{"compound": "TeAsI", "space_group": "C2/m", "system": "Sb substituting for As, 1 in 12", "method": "HSE06+D3(BJ)", "theoretical maximum gap around the Fermi energy [eV]": 1.006, "theoretical energy separation between the highest filled and lowest empty states [eV]": 1.006}
{"compound": "CoSr₂B₂O₆", "space_group": "C2/m, monoclinic", "method": "HSE06", "remark": "not the ground state", "theoretical maximum gap around the Fermi energy [eV]": 4.270, "theoretical energy separation between the highest filled and lowest empty states [eV]": 4.270, "maximum local spin moment [μB]": 2.711, "lab value": "band gap 3.5 eV (powder, UV-vis diffuse reflectance)"}
{"compound": "strontium vanadium oxide (Sr₃V₂O₈)", "space_group": "R3̄m, rhombohedral", "system": "substitutional aluminum on the vanadium site (Al_V), 12.5% Al", "method": "PBEsol", "remark": "doubtful: the cell's symmetry or starting geometry may have kept it from a lower structure", "theoretical maximum gap around the Fermi energy [eV]": 3.371, "theoretical energy separation between the highest filled and lowest empty states [eV]": 0.000, "lab value": "undoped Sr3V2O8 (rhombohedral, R-3m): optical gap 3.85 eV (fundamental absorption boundary, optical absorption)"}
{"compound": "potassium lead chromium oxide (K₂PbCr₂O₈)", "space_group": "R3̄m, rhombohedral", "system": "neutral oxygen-site vacancy (V_O) (site 1 of 2), 26-atom cell", "method": "HSE06", "remark": "doubtful: the cell's symmetry or starting geometry may have kept it from a lower structure", "theoretical maximum gap around the Fermi energy [eV]": 1.651, "theoretical energy separation between the highest filled and lowest empty states [eV]": 0.000}
{"compound": "SiSe₂", "space_group": "P2₁/c, monoclinic", "system": "substitutional tin on the silicon site (Sn_Si) (site 2 of 2), 1 in 8", "method": "HSE06+D3", "theoretical maximum gap around the Fermi energy [eV]": 2.815, "theoretical energy separation between the highest filled and lowest empty states [eV]": 2.815, "lab value": "undoped SiSe2 (phase not stated): band gap 2.4 eV"}
{"compound": "K6MnTe4", "space_group": "P63mc", "method": "HSE06+SOC", "theoretical maximum gap around the Fermi energy [eV]": 2.256, "theoretical energy separation between the highest filled and lowest empty states [eV]": 2.256, "maximum local spin moment [μB]": 4.472, "maximum magnitude of the site-projected orbital moment [μB]": 0.016}
{"compound": "ordered Sn₀.₇₅Ge₀.₂₅Se", "space_group": "Pm, monoclinic", "method": "r²SCAN+SOC", "theoretical maximum gap around the Fermi energy [eV]": 0.765, "theoretical energy separation between the highest filled and lowest empty states [eV]": 0.765}
{"compound": "Cu₂CaGeS₄", "space_group": "I4̄2m, tetragonal", "method": "r²SCANh", "theoretical maximum gap around the Fermi energy [eV]": 2.316, "theoretical energy separation between the highest filled and lowest empty states [eV]": 2.316}
{"compound": "CuNa₅O₂Te", "space_group": "P4/mmm, tetragonal", "system": "neutral copper self-interstitial (Cuᵢ), 36-atom cell", "method": "HSE06", "theoretical maximum gap around the Fermi energy [eV]": 1.210, "theoretical energy separation between the highest filled and lowest empty states [eV]": 0.776, "total spin magnetic moment of the cell [μB]": 1, "maximum local spin moment [μB]": 0.346}
{"compound": "AlIn₂PAs₂", "space_group": "I4̄m2, tetragonal", "method": "HSE06", "theoretical maximum gap around the Fermi energy [eV]": 1.459, "theoretical energy separation between the highest filled and lowest empty states [eV]": 1.459}
{"compound": "sodium nickel lead oxide (Na₂NiPbO₄)", "space_group": "P2/m, monoclinic", "system": "neutral hydrogen interstitial (Hᵢ), 32-atom cell", "method": "HISS", "theoretical maximum gap around the Fermi energy [eV]": 1.545, "theoretical energy separation between the highest filled and lowest empty states [eV]": 0.648, "total spin magnetic moment of the cell [μB]": 9, "maximum local spin moment [μB]": 1.772}
{"compound": "calcium titanium oxide (Ca₂Ti₃O₈)", "space_group": "C2/m, monoclinic", "system": "substitutional scandium on the calcium site (Sc_Ca), 1 in 8", "method": "r2SCAN", "theoretical maximum gap around the Fermi energy [eV]": 3.164, "theoretical energy separation between the highest filled and lowest empty states [eV]": 0.000}